Simulation summary

tricalcium diphosphide (P6_3/mmc, No. 194) / r2SCAN / cell volume per atom: 30.8 Å³/atom
In4N3P (Pm, No. 6) / r2SCAN / cell volume per atom: 17.8 Å³/atom
InAl7N2P6 (Pmm2), -2.4% uniaxial strain along [010] / r2SCAN / cell volume per atom: 17.9 Å³/atom
YScTe (P4/nmm, No. 129) / PET-MAD-S 1.6 (machine-learned potential) / cell volume per atom: 25.2 Å³/atom
γ-TeO2 (P212121) / HSE06 / cell volume per atom: 16.4 Å³/atom [measured: volume = 15.23 Å³/atom (diffraction)]
BaCu4Se3 (Cmcm, No. 63), +1.5% (100) biaxial strain / PBEsol / cell volume per atom: 19.7 Å³/atom
C4Cl3CoO4Si (R3, No. 146), pressure: 3 GPa / r2SCAN+D3(BJ) / cell volume per atom: 15.9 Å³/atom
Ni5Cu2Au2 (Immm, No. 71), -1% (001) biaxial strain / PET-OMat-S (machine-learned potential) / cell volume per atom: 12.5 Å³/atom
La3YAu4Ge4 (C2/m, No. 12) / r2SCAN / cell volume per atom: 23.3 Å³/atom
MAX-phase Ta2GaC, -1% (0001) biaxial strain / PBEsol / cell volume per atom: 13.9 Å³/atom
MgZrSe2 (P63/mmc) / SOGGA11 / cell volume per atom: 20.3 Å³/atom
ZrMnZn3Hg (R3m, No. 160) / PBEsol / cell volume per atom: 15.8 Å³/atom
zinc telluride (P6_3mc, No. 186), +1% (0001) biaxial strain / bond-order (force field) / cell volume per atom: 27.7 Å³/atom [measured: unstrained ZnTe (F-43m): volume = 28.22 Å³/atom (diffraction)]
Zn2InSb2 (I4/mmm, No. 139), +1.2% (110) biaxial strain / PET-MAD-S 1.6 (machine-learned potential) / cell volume per atom: 25.2 Å³/atom
ZnCd4Se5 (I-4, No. 82) / PET-OMAD-S (machine-learned potential) / cell volume per atom: 26.9 Å³/atom
calcium squarate (I4_1/amd, No. 141), +0.8% uniaxial deformation along [100] / HSE06 / cell volume per atom: 13.8 Å³/atom
bismuth diselenide (Ibam, No. 72) / PBEsol / cell volume per atom: 27.5 Å³/atom
In2Ti2O7 (C2/m, No. 12), +2% (001) biaxial strain / SevenNet-l3i5 (machine-learned potential) / cell volume per atom: 14.4 Å³/atom
PbInAsSe (R3m, No. 160) / SevenNet-0 (machine-learned potential) / cell volume per atom: 34.3 Å³/atom
Rb2CoF4 (I4/mmm), -1% uniaxial strain along [110] / PET-OMat-S (machine-learned potential) / cell volume per atom: 17.5 Å³/atom
C9H8BrNO2 (P-1), at 4 GPa / HSE06+D3 / cell volume per atom: 8.8 Å³/atom [measured: C9H8BrNO2 (P-1) at ambient pressure: volume = 11.08 Å³/atom (296 K, diffraction)]
Mg3CdO4 (R-3m, No. 166) / SevenNet-0 (machine-learned potential) / cell volume per atom: 10.6 Å³/atom
WBi2 (I4/mcm, No. 140) / r2SCAN / cell volume per atom: 23.9 Å³/atom
Mg4HgPbSe4Te2 (Cm, No. 8), -3% (010) biaxial strain / r2SCAN / cell volume per atom: 29.9 Å³/atom
CoAg2CuSn4 (P3m1, No. 156) / PET-OMat-S (machine-learned potential) / cell volume per atom: 20.9 Å³/atom
ε1-Cu3Ge (Pmmn), +0.8% uniaxial strain along [010] / MACE-MPA-0 (machine-learned potential) / cell volume per atom: 12.9 Å³/atom
ZnInGaSe3Te (P1, No. 1), -1.2% uniaxial deformation along [100] / PBEsol / cell volume per atom: 26.7 Å³/atom
LaLu2Co2B2O3 (I4/mmm, No. 139) / SOGGA / cell volume per atom: 12.0 Å³/atom
Y2Ti2Rh3 (R-3m, No. 166) / BEEF-vdW / cell volume per atom: 20.3 Å³/atom
Cu2CdGeSe2Te2 (Fmm2, No. 42) / PBEsol / cell volume per atom: 25.2 Å³/atom
Mg3In2O6 (R3m, No. 160) / HSEsol / cell volume per atom: 12.5 Å³/atom
Ba3GeSe4 (P4/mmm) / PBEsol / cell volume per atom: 32.3 Å³/atom